First-principles data

| Compound | Symmetry | System | Functional | Remark | Result | experimental value |
|---|---|---|---|---|---|---|
| FMoSb | P6̄m2 | - | rVV10 | - | N(E) within ~0.2 eV of EF 0.784 states/eV per atom; spin polarisation in the vicinity of the Fermi level 45.13 %; highest spin magnetic moment among all atomic sites 1.758 μ_B | - |
| ordered CuMnAs₀.₅Sb₀.₅ | P4mm | - | r2SCAN | not the ground state | magnetic moment 1.35 μB/atom | - |
| BiScSe₂Te | - | two-dimensional crystal | AM05 | doubtful | ionization potential 4.88 eV | - |
| BiNaO₂ | R3̄m | - | PBEsol | - | electron band mass 0.33 m0 | - |
| LuS₂ | P4/nmm | - | PBEsol | - | V/N 18.1 Å³ per atom | - |
| cubic perovskite AlO₃Y | - | at 10 GPa | PBE | - | computed bandgap energy 2.90 eV | - |
| Cl₂Pb | - | two-dimensional crystal | optB88-vdW | - | ionization potential 7.69 eV | - |
| B2 AlRu | - | -2.4% uniaxial strain along [110] | PET-MAD-S 1.6 (machine-learned potential) | - | wavenumber of the lowest-lying optical phonon at the Brillouin zone centre (negative if imaginary) 307.3 cm-1 | - |
| ordered In₀.₅Al₀.₅P | P3m1 | +2% biaxial strain in the (11-20) plane | PBEsol | - | V/N 23.4 Å³ per atom | - |
| ordered Ta₀.₅Nb₀.₅B | P2₁/m | P21/m order with 40% unlike pairs | PBEsol | - | calculated density 11.01 g/cc; mean nearest-neighbour (NN) spacing 2.135 Å | - |
| ordered PtS₀.₅Se₀.₇₅Te₀.₇₅ | P3m1 | - | vdW-DF-cx | - | computed bandgap energy 0.00 eV | - |
| ordered In₀.₅Ga₀.₅Te | P6̄m2 | - | HSE06@PBE | - | computed bandgap energy 0.59 eV | - |
| GaP₃Sc₂ | P6̄m2 | - | PBE | - | N(E) within ~0.2 eV of EF 0.234 states/eV per atom | - |
| Se₂SnZn | R3m | - | LDA | - | electron band mass 0.34 m0 | - |
| Ba3MgNb2O9 | P-3m1 | - | GLLB-SC | - | computed bandgap energy 5.23 eV | - |
| rock-salt NbC | Fm-3m | -2.4% biaxial strain in the (001) plane | PBEsol | - | calculated density 8.275 g/cc; mean nearest-neighbour (NN) spacing 2.168 Å; shortest C nearest-neighbour distance 2.168 Å; maximum distance from C to its first-shell neighbors 2.239 Å; strain perpendicular to the (001) plane 0.807 % | unstrained NbC (NaCl type, Fm-3m): density = 7.79 g/cm³ (X-ray density) |
| MnTe | P6₃/mmc | -1.5% biaxial strain in the (0001) plane | PBE | - | V/N 23.8 Å³ per atom | unstrained MnTe (Fm-3m): volume = 26.73 Å³/atom (diffraction) |
| CrPS4 | - | sheet | PBEsol | - | ΔHf -0.46 eV/atom | - |
| antifluorite Be₂C | - | - | HSE06 | - | computed bandgap energy 1.91 eV | - |
| BaCl₂O₂Zr | P4mm | at 16 GPa | PBEsol | doubtful | hole effective mass mh* harmonically averaged over directions 1.439 m0 | - |
| AuInO | Cmme | - | PBE | - | calculated density 8.404 g/cc; mean nearest-neighbour (NN) spacing 2.156 Å; a 6.406 Å; b 8.476 Å; length of lattice vector c 4.772 Å; avg. NN distance at the Au site (2 neighbors) 2.033 Å | - |
| GeSe₂ | Fdd2 | +0.75% biaxial strain in the (001) plane | LDA | - | computed bandgap energy 1.23 eV | unstrained GeSe2 (amorphous): optical gap = 2.1 eV (298 K) |
| Mg₄N₄Zr | P4̄3m | - | rVV10 | - | electron band mass 0.39 m0 | - |
| ordered MnGa₀.₅Al₀.₅Ge | P4mm | -1.6% biaxial strain in the (110) plane | MACE-MPA-0 (machine-learned potential) | - | V/N 14.6 Å³ per atom | - |